Computed values

ordered Al0.25Ga0.75As (#8) / DFT-LDA / density 5.010 g/cm³ / mean distance to the nearest neighbour 2.430 Å / lattice constant a 14.75 Å / lattice constant b 3.964 Å / lattice constant c 6.860 Å / β of the conventional cell 117.7 °
ZrO2 (Fm-3m) / DFT-LDA / density 6.520 g/cm³ / mean distance to the nearest neighbour 2.168 Å / lattice constant a 5.007 Å / mean distance from the Zr site to its 8 nearest neighbours 2.168 Å [expt.: density = 5.89 g/cm³ (cubic, single crystal), a = 5.11 Å (cubic)]
RbKSeBr6 (#131) / GGA-PBE / density 3.628 g/cm³ / mean distance to the nearest neighbour 2.870 Å / lattice constant a 7.625 Å / lattice constant c 10.75 Å
cubic tungsten(VI) oxide, ε_biax = +0.5% in the (001) plane / GGA-PBEsol / density 6.945 g/cm³ / mean distance to the nearest neighbour 1.905 Å / shortest distance from W to its first shell of neighbours 1.899 Å / longest distance from W to its first shell of neighbours 1.910 Å / strain normal to the (001) plane -0.070 % [expt.: unstrained WO3 (P21/c): density = 7.16 g/cm³]
CrTi6C4Al (#187) / GGA-PBE / density 4.580 g/cm³ / mean distance to the nearest neighbour 2.227 Å / lattice constant a 3.060 Å / lattice constant c 18.52 Å / mean distance from the Al site to its 6 nearest neighbours 2.899 Å
AuLiO (#139) / GGA-PBE / density 8.786 g/cm³ / mean distance to the nearest neighbour 2.022 Å / lattice constant a 9.190 Å / lattice constant c 3.937 Å / mean distance from the Au site to its 2 nearest neighbours 2.084 Å
Heusler Co2FeSi / GGA-PBEsol / density 7.767 g/cm³ / mean distance to the nearest neighbour 2.411 Å / lattice constant a 5.567 Å / mean distance from the Si site to its 8 nearest neighbours 2.411 Å [expt.: a = 5.64 Å (Heusler)]
titania (#227), ε_biax = +1.5% in the (001) plane / GGA-PBE / density 1.777 g/cm³ / mean distance to the nearest neighbour 1.824 Å / shortest distance from Ti to its first shell of neighbours 1.824 Å / longest distance from Ti to its first shell of neighbours 1.824 Å / strain normal to the (001) plane -2.346 % [expt.: unstrained TiO2 (phase not stated): density = 4.26 g/cm³]
GaCu2ScO4 (#162) / GGA-PBEsol / density 5.416 g/cm³ / mean distance to the nearest neighbour 1.882 Å / lattice constant a 5.346 Å / lattice constant c 11.36 Å
SrIr2 (Fd-3m) / GGA-PBEsol / density 14.02 g/cm³ / mean distance to the nearest neighbour 2.859 Å / lattice constant a 7.648 Å / mean distance from the Ir site to its 6 nearest neighbours 2.704 Å [expt.: a = 7.7 Å (C15)]
ordered ZnSn0.5Si0.5O3 (#146) / GGA-PBEsol / density 6.090 g/cm³ / mean distance to the nearest neighbour 1.876 Å / lattice constant a 5.078 Å / lattice constant c 13.69 Å / mean distance from the Zn site to its 6 nearest neighbours 2.158 Å
VNaP2S7 (#5) / GGA-PBE / density 2.046 g/cm³ / mean distance to the nearest neighbour 2.161 Å / lattice constant a 8.699 Å / lattice constant b 9.766 Å / lattice constant c 7.259 Å / β of the conventional cell 108.5 °
Rb2ClBr (P4mm) / GGA-PBE / density 3.451 g/cm³ / mean distance to the nearest neighbour 3.536 Å / lattice constant a 4.098 Å / lattice constant c 24.61 Å / mean distance from the Rb site to its first shell of neighbours 3.733 Å
TcN (Pm-3m) / GGA-PBE / density 8.509 g/cm³ / mean distance to the nearest neighbour 2.016 Å / lattice constant a 4.031 Å / shortest distance from Tc to another atom 2.016 Å
double perovskite cesium sodium scandium chloride / GGA-PBEsol / density 3.212 g/cm³ / mean distance to the nearest neighbour 2.741 Å / lattice constant a 10.41 Å / mean distance from the Cl site to its 2 nearest neighbours 2.604 Å [expt.: a = 10.488 Å (X-ray powder diffraction)]
SrMg4Al (P-6m2) / DFT-LDA / density 2.374 g/cm³ / mean distance to the nearest neighbour 3.001 Å / lattice constant a 5.775 Å / lattice constant c 10.26 Å / mean distance from the Al site to its first shell of neighbours 2.975 Å